formula & symmetry & case & functional & result & experiment \\
\hline
MgTe & P42/mnm & -0.5% uniaxial strain along [100] & DFT-HSE06 & calculated Eg^dir 3.282 eV; median optical transition energy E_med 6.050 eV; strain energy 0.018 meV atom⁻¹; σ (uniaxial, tension positive) -0.038 GPa & unstrained MgTe (F-43m): band gap = 3.6 eV \\
triclinic Au4TeSeS6 & P1 & on the lattice of Ag4TeSeS6 & WC & calculated Eg^dir 1.014 eV & - \\